DFT results

1. trigonal ordered Al0.25Ga0.75P0.75Sb0.25 in P3m1, trigonal: DFT-HSE06 calculated band-gap energy 0.49 eV
2. tetragonal Ag2CuZn in P4mm, tetragonal: DFT-HSE06 mean atomic volume 15.4 Å³ per atom
3. VWIrCu in Pmmm: DFT-r2SCAN formation enthalpy -0.10 eV/atom
4. hexagonal InGaO3, (11-20) biaxial strain, ε = +1.6%: PET-OMat-S (machine-learned potential) total energy per atom referenced to zero strain 4.847 meV atom⁻¹, half-trace of the in-plane stress tensor (compression negative) 4.009 GPa
5. tetragonal CsSn2F5 in I4/mmm, tetragonal: DFT-r2SCAN (remark: without LO-TO splitting) highest-frequency Γ mode without LO–TO splitting 254 cm^-1
6. GaAlIn2N4 in Pc: DFT-r2SCAN mean atomic volume 13.0 Å³ per atom
7. orthorhombic TaPt in Pmma, orthorhombic, +2% strain along [001], no Poisson relaxation: DFT-r2SCAN near-Fermi-level density of states (DOS, window half-width ≈ 0.2 eV) 0.805 states/eV per atom, average Fermi velocity 3.897 10⁵ m/s, total energy per atom referenced to zero strain 8.570 meV atom⁻¹, uniaxial tensile stress (negative in compression) 8.129 GPa
8. rhombohedral RbCeS2 in R-3m, rhombohedral: optB86b-vdW mean atomic volume 29.1 Å³ per atom; vs experimental value: volume 29.77 Å³/atom (293 K, diffraction)
9. orthorhombic Sn2PbSi5 in Cmm2, orthorhombic, fixed Sn2GeSi5 cell: DFT-r2SCAN mean nearest-neighbour distance 2.425 Å, mean bond length between the Pb site and its 4 nearest neighbours 2.634 Å
10. L12 Pt3Ag in Pm-3m, +1.6% uniaxial strain along [001], other dimensions held: v2-sregTM average Fermi velocity 4.177 10⁵ m/s
11. rhombohedral KN3 in R-3m, rhombohedral: SCAN0 calculated band-gap energy 6.36 eV
12. tetragonal Cs2MoOBr5 in I4mm, tetragonal, biaxially strained by +3% in the (001) plane, cell otherwise fixed: AM05 total magnetic moment per atom 0.11 μB per atom